Calculated properties

[PET-OMAD-S (machine-learned potential)] NaTi2CP (space group P4mm): G_Hill = 20.23 GPa, Young's modulus (Voigt–Reuss–Hill average) = 53.14 GPa, C11 = 126.2 GPa, C12 = 73.20 GPa, C13 = 17.28 GPa, C33 = 44.96 GPa
[r²SCAN] CuZr (space group Cm), +1.6% [100] uniaxial strain: density of states N(E) averaged over approximately EF ± 0.2 eV = 0.894 states/eV per atom
[GGA-PBE] RuCo3GeSi3 (space group R3): volume per atom = 11.9 A^3/atom
[GGA-PBEsol] Pb2CGe (space group P-4m2): density of states N(E) averaged over approximately EF ± 0.2 eV = 0.230 states/eV per atom
[MACE-MPA-0 (machine-learned potential)] Sr3GeS (space group P3m1) (remark: without LO-TO splitting): ω_max(Γ) = 178 cm⁻¹
[MACE-MPA-0 (machine-learned potential)] Ta10Ge3Si3 (space group Fmm2): G_Hill = 128.0 GPa, Young's modulus (Voigt–Reuss–Hill average) = 328.3 GPa, VRH Poisson's ratio = 0.282, longitudinal acoustic velocity (polycrystalline average) = 5.578 km/s, S-wave velocity of the polycrystalline material = 3.073 km/s, Debye temperature from elastic wave velocities = 403.3 K
[GGA-PBE] ordered Hf0.5Zr0.5N (space group P-6m2): density of states N(E) averaged over approximately EF ± 0.4 eV = 0.266 states/eV per atom, configurational energy (P3m1 ordering taken as zero) = 0.667 meV/atom
[GGA-PBEsol] CdHgTe2 (space group P3m1), -0.5% uniaxial strain along [11-20] (remark: without LO-TO splitting): ω_max(Γ) = 143 cm⁻¹
[r²SCAN] AlN (space group F-43m), -0.8% (110) biaxial strain: computed lowest direct bandgap = 4.797 eV [observed: AlN (F-43m): smallest direct gap 5.93 eV (film, spectroscopic ellipsometry)]
[revPBE] ordered Mg0.2Hg0.8S (space group I-4m2): computed electronic band gap = 0.21 eV
[PBE0@PBE] Mo2Se3Te (space group P3m1): computed lowest direct bandgap = 2.264 eV [observed: Mo2Se3Te (alloy, P63/mmc): optical gap 1.42 eV (1 layer, photoluminescence peak)]
[optB88-vdW] ordered Ge0.0625Si0.9375 (space group Amm2), +0.5% (010) biaxial strain: computed electronic band gap = 0.74 eV
[MACE-MPA-0 (machine-learned potential)] TiCrC2 (space group R-3m), +3% [11-20] uniaxial strain, lateral dimensions fixed: strain energy per atom = 10.56 meV/atom, uniaxial stress (tension positive) = 12.23 GPa
[GGA-PBE] Sn2GeSiO8 (space group Pm), +0.5% (001) biaxial strain: longest Si bond length in the first coordination shell = 1.931 Å, strain perpendicular to the (001) plane = -0.562 %
[SevenNet-l3i5 (machine-learned potential)] MnFe2Ni9 (space group P4/mmm): frequency of the lowest Γ-point optical mode (negative values denote imaginary frequencies) = 96.11 cm⁻¹
[GGA-PBE] Y2Fe15Al2 (space group R-3m): volume per atom = 13.3 A^3/atom